Experimentally, BaClF (P4/nmm) has a bulk modulus of 62 GPa. With vdW-DF2, we obtain for matlockite-type barium fluoride chloride a bulk modulus B of 43 GPa.
In experiments on GaS (P63/mmc), the bulk modulus is 37 GPa. Calculations on β-gallium(II) sulfide with r2SCAN yield a bulk modulus B of 26 GPa.
Measurements on LiBr (Fm-3m) find a bulk modulus of 26.3 GPa (4.2 K). Calculations on rock-salt lithium bromide with r²SCAN+rVV10 yield a bulk modulus B of 30 GPa.
Measurements on ZnSnP2 (I-42d) find a bulk modulus of 69.4 GPa (chalcopyrite, 298 K). Calculations on chalcopyrite zinc tin phosphide (I4̄2d, #122) with optB86b-vdW yield a bulk modulus B of 69 GPa.
Measurements on Pd (Fm-3m) find a bulk modulus of 193 GPa (compressibility). Calculations on palladium with AM05 yield a bulk modulus B of 203 GPa.
In the lab, Tl (P63/mmc) shows a bulk modulus of 36.4 GPa (isothermal). With vdW-DF2, we obtain for thallium metal (P6₃/mmc, #194) a bulk modulus B of 20 GPa.
When CaSi2O5 (C2/c) is measured, the bulk modulus is 178.2 GPa (titanite structure, A2/a, isothermal, high-pressure phase, K' fixed at 4, high-pressure X-ray diffraction). With optB88-vdW, Reuss's bound, as under hydrostatic pressure, we obtain for titanite-type CaSi2O5 (C2/c) a bulk modulus B of 163 GPa.
Experiment gives Re2P (Pnma) a bulk modulus of 304 GPa (powder). With PBE, we obtain for Re₂P (Pnma, #62) a bulk modulus B of 299 GPa.
Calculations on matlockite-type lead bromofluoride with PBE+D3, Reuss's bound, as under hydrostatic pressure yield a bulk modulus B of 43 GPa.
Calculations on CuSiO₃·H₂O (R3̄, #148) with PBE yield a bulk modulus B of 88 GPa.
Measurements on Sb (R-3m) find a bulk modulus of 42 GPa (298 K). With r²SCAN, Reuss's bound, as under hydrostatic pressure, we obtain for rhombohedral antimony a bulk modulus B of 29 GPa.
With optB88-vdW, we obtain for cyanospinel mercuric potassium cyanide a bulk modulus B of 19 GPa.
With PBE+D3, Reuss's bound, as under hydrostatic pressure, we obtain for PbAlO(BO₃) (Pnma, #62) a bulk modulus B of 72 GPa.
In experiments on CuInSe2 (I-42d), the bulk modulus is 62 GPa (chalcopyrite). With r²SCAN+D4, we obtain for chalcopyrite copper indium diselenide a bulk modulus B of 64 GPa.
As measured, MnCO3 (R-3c) has a bulk modulus of 114 GPa (rhodochrosite, 300 K). Calculations on rhodochrosite (MnCO3) (R-3c) with r²SCAN0 yield a bulk modulus B of 117 GPa.
In experiments on SnS2 (P-3m1), the bulk modulus is 27.9 GPa. Calculations on 2H-tin(IV) sulfide with HSE06+D3 yield a bulk modulus B of 43 GPa.
As measured, InN (P63mc) has a bulk modulus of 144 GPa (wurtzite, X-ray diffraction). With PET-MAD, Reuss's bound at 300 K, on a structure that the potential relaxed and DFT didn't, we obtain for indium(III) nitride a bulk modulus B of 135 GPa.
Experimentally, SrCO3 (Pnma) has a bulk modulus of 59 GPa (strontianite (aragonite type), single crystal, 298 K, adiabatic, from single-crystal stiffnesses, Brillouin spectroscopy). With vdW-DF3-opt2, we obtain for strontianite (SrCO3) (Pnma) a bulk modulus B of 65 GPa.
With PBE+D3, we obtain for CTGS (catangasite) a bulk modulus B of 106 GPa.
With PBE, Reuss's bound, as under hydrostatic pressure, we obtain for Al2W3O12 (Pbcn) a bulk modulus B of 61 GPa.
In the lab, B4C (R-3m) shows a bulk modulus of 240 GPa (ceramic, 298 K, sample density 2514 kg/m3, ultrasonic). With PET-OMat, Reuss's bound at 300 K, on a structure that the potential relaxed and DFT didn't, we obtain for rhombohedral B4C (R-3m) a bulk modulus B of 217 GPa.
Experiment gives CuGaSe2 (I-42d) a bulk modulus of 71 GPa (chalcopyrite). Calculations on chalcopyrite copper gallium selenide (I4̄2d, #122) with SCAN yield a bulk modulus B of 69 GPa.
Experimentally, ZnWO4 (P2/c) has a bulk modulus of 153 GPa (ultrasonic velocities). Calculations on monoclinic zinc tungstate with r²SCAN+rVV10 yield a bulk modulus B of 169 GPa.
Experiment gives Ca2N (R-3m) a bulk modulus of 48.9 GPa (powder, synchrotron XRD in a diamond anvil cell without pressure medium). With r²SCAN, Reuss's bound, as under hydrostatic pressure, we obtain for dicalcium nitride (R3̄m, #166) a bulk modulus B of 34 GPa.
Measurements on FeOCl (Pmmn) find a bulk modulus of 45 GPa (FeOCl type, 6 K, XRD equation of state). Calculations on FeOCl (Pmmn) with vdW-DF2, under hydrostatic pressure yield a bulk modulus B of 28 GPa.
Experimentally, TaB2 (P6/mmm) has a bulk modulus of 336.3 GPa (AlB2-type hexagonal, powder, equation of state from high-pressure X-ray diffraction). With BEEF-vdW, we obtain for hexagonal tantalum diboride a bulk modulus B of 306 GPa.
Experimentally, CsPbBr3 (Pnma) has a bulk modulus of 17.5 GPa (orthorhombic perovskite, 300 K, high-pressure synchrotron powder XRD). Calculations on orthorhombic CsPbBr3 (Pnma) with r²SCAN+rVV10 yield a bulk modulus B of 19 GPa.
Experiment gives CrOCl (Pmmn) a bulk modulus of 29 GPa (orthorhombic FeOCl-type layered ambient phase, single crystal, single-crystal x-ray diffraction in diamond anvil cell). Calculations on chromium(III) oxychloride (Pmmn, #59) with optB86b-vdW, Reuss's bound, as under hydrostatic pressure yield a bulk modulus B of 28 GPa.
With LAK, Reuss's bound, as under hydrostatic pressure, we obtain for GdFe3(BO3)4 (R32) a bulk modulus B of 164 GPa.
When ZrCr2 (Fd-3m) is measured, the bulk modulus is 162 GPa (C15). Calculations on C15 ZrCr₂ with MS2 yield a bulk modulus B of 193 GPa.
Experimentally, TbN (Fm-3m) has a bulk modulus of 176 GPa (high-pressure X-ray powder diffraction to 43 GPa). Calculations on rock-salt terbium mononitride with vdW-DF2 yield a bulk modulus B of 147 GPa.
Measurements on BeAl2O4 (Pnma) find a bulk modulus of 242 GPa. With B3LYP, we obtain for BeAl2O4 (Pnma) a bulk modulus B of 228 GPa.